- Sc3Au2In (space group P4/mmm): PET-OMat-S (machine-learned potential) (remark: without LO-TO splitting) top optical phonon 222 cm-1
- VZnGa2 (space group I-4m2), +2.4% uniaxial strain along [001]: LAK computed band gap 0.00 eV
- Fe6SnSi (space group R-3m): PBEsol volume 11.7 Å³/atom
- Mo2ZnC (space group R-3m): rev-vdW-DF2 volume 13.5 Å³/atom
- CaB2S4 (space group I4/m): mBEEF (remark: doubtful: it includes the strain energy of another functional's geometry) energy of formation -0.98 eV/atom
- CoCl2 (space group P-3m1): LDA volume 18.2 Å³/atom; vs lab value: CoCl2 (R-3m): volume = 21.09 Å³/atom (diffraction)
- Ba2Lu2O5 (space group P4/mmm): HSE06 computed band gap 3.45 eV
- Pr2Fe2O3Se2 (space group I4/mmm), -3% biaxial strain in the (001) plane: HISS largest spin moment on one atom 3.245 μB
- LaLu2Ni4Zn2 (space group C2/m): r2SCAN volume 17.5 Å³/atom
- Sr2Au3AlPb4 (space group P-4m2): WC computed band gap 0.00 eV
- ZrWGe (space group P4/nmm): LDA density of states within about 0.2 eV of the Fermi level 0.668 states/eV per atom
- HfZrSiO6 (space group I4mm), on the lattice of HfZrTiO6: r²SCAN+rVV10 computed smallest direct gap 1.469 eV